lead mercury telluride (PbHgTe2) (P3m1)
functional: PET-MAD-S 1.6 (machine-learned potential)
E_f: -0.2 eV per atom

SiO2 (silica) (P212121)
functional: PET-OMAD-S (machine-learned potential)
V/N: 15 Å3/atom
experiment: volume = 15.57 Å³/atom (diffraction)

ordered In0.5Ga0.5P0.5Sb0.5 (R3m), under uniaxial strain of +0.75% in the [0001] direction
functional: PBEsol
density of states within about 0.2 eV of the Fermi energy: 0.159 states/eV per atom
average Fermi velocity: 3.904 10⁵ m/s
strain energy: 0.402 meV/atom
stress along the uniaxial loading direction (positive for tension): 0.672 GPa

Zn3PAs (Pmm2)
functional: PBE+D3
density of states within about 0.2 eV of the Fermi energy: 0.109 states/eV per atom